Within PBE+U, Co₅CrO₈ (No. 166) is found to have a net magnetic moment of 0.00 μB/atom.
Li16Sb2N8O (R-3) (at 9 GPa) was studied in DFT (PBE), where its lattice constant a equals 5.831 Å, its lattice constant c equals 24.74 Å, its density equals 3.300 g/cm³, its mean distance to the nearest neighbour equals 1.959 Å, its shortest distance from Sb to its first shell of neighbours equals 2.002 Å and its longest distance from Sb to its first shell of neighbours equals 2.004 Å.
Within DFT (PBE), GaAlN₂ (No. 31) (-2.4% uniaxial strain along [100]) is found to have a mean electron effective mass of 0.25 m_e.
LiScS₂ (No. 166) (-2% biaxial strain in the (0001) plane) was studied in PET-OMAD-S+D3(BJ) (machine-learned potential), where its volume equals 16.0 Å³/atom.
Within DFT-LDA, YInSiGeO₇ (No. 1) (remark: doubtful: it includes the strain energy of another functional's geometry) is found to have a formation energy of -2.76 eV/atom.
WZ GaAs was studied in GW (G0W0 from LDA), where its theoretical band gap equals 0.96 eV. When GaAs (phase not stated) is measured, the band gap is 1.42 eV (298 K, direct, intrinsic).
Mn₆RuPtN₂ (No. 123) was studied in PET-OMat-S (machine-learned potential), where its volume equals 11.6 Å³/atom.
Within DFT (PBEsol), Au (Im-3m) is found to have a volume of 17.0 Å³/atom. Measurements on Au (Fm-3m) find a volume of 16.96 Å³/atom (diffraction).
Within GFN1-xTB (tight binding), 6H-SiC (P63mc) (started as P63mc) is found to have an energy relative to the R3m structure of -0.85 meV/atom.
Pd₂GeSi (No. 26) was studied in MACE-MPA-0 (machine-learned potential), where its bulk modulus equals 123 GPa.
rhombohedral perovskite LaAlO₃ (at 3 GPa) was studied in DFT (PBEsol), where its lattice constant a equals 5.326 Å, its lattice constant c equals 12.98 Å, its density equals 6.681 g/cm³, its mean distance to the nearest neighbour equals 2.007 Å, its shortest distance from Al to its first shell of neighbours equals 1.889 Å and its longest distance from Al to its first shell of neighbours equals 1.889 Å. Experiment gives LaAlO3 (perovskite, R-3c) at ambient pressure a = 3.78 Å. Experiment gives LaAlO3 (rhombohedral perovskite, R-3c) at ambient pressure a density of 6.51 g/cm³.
MoSTe (No. 160) (+2.4% biaxial strain in the (0001) plane, other dimensions held) was studied in PBE+D3(BJ), where its lowest optical phonon at the zone centre (negative if imaginary) equals 159.8 cm⁻¹.
Within vdW-DF-C09, GaAlBN3 (P3m1) is found to have a theoretical band gap of 2.83 eV.
HfZr₂N₃ (No. 164) was studied in optB88-vdW (remark: doubtful: it includes the strain energy of another functional's geometry), where its formation energy equals -2.17 eV/atom.
Within PET-MAD-S 1.6 (machine-learned potential), TiZr₅N₆ (No. 12) is found to have a formation energy of -1.95 eV/atom.
Hg₃SeTe₂ (No. 21) was studied in DFT (PBE), where its volume equals 30.9 Å³/atom.
Within PET-OMat-S (machine-learned potential), breithauptite (NiSb) (P63/mmc) (+0.75% biaxial strain in the (0001) plane) is found to have an energy relative to the unstrained cell of 0.854 meV/atom and a mean in-plane stress, positive in tension of 1.050 GPa.
Within DFT (PBEsol), FeTaO₄ (No. 22) (-0.8% uniaxial strain along [100]) is found to have a longest distance from Fe to its first shell of neighbours of 2.115 Å and a mean transverse strain of 0.306 %.
Al₄Te₂SeS (No. 156) (+1% uniaxial strain along [1-100]) was studied in PBE+D3(BJ), where its hole mass (harmonic mean over directions) equals 0.375 m_e, its energy relative to the unstrained cell equals 0.594 meV/atom and its uniaxial stress, positive in tension equals 0.750 GPa.
Fe2Co3PdNi2 (Pmm2) was studied in MACE-MPA-0 (machine-learned potential), where its lowest optical phonon at the zone centre (negative if imaginary) equals 119.9 cm⁻¹.
Within PET-OMat-S (machine-learned potential), PbZnSSe (No. 38) (remark: doubtful: it includes the strain energy of another functional's geometry) is found to have a formation energy of -0.34 eV/atom.
Mo₂Co (No. 225) (at 5 GPa) was studied in DFT (PBE), where its volume equals 15.4 Å³/atom.
Within DFT (PBEsol), Pt2GeSi (P21) is found to have a density of states within about 0.2 eV of the Fermi level of 0.312 states/eV per atom.
InBPAs (No. 156) was studied in PET-OMAD-S (machine-learned potential), where its volume equals 17.9 Å³/atom.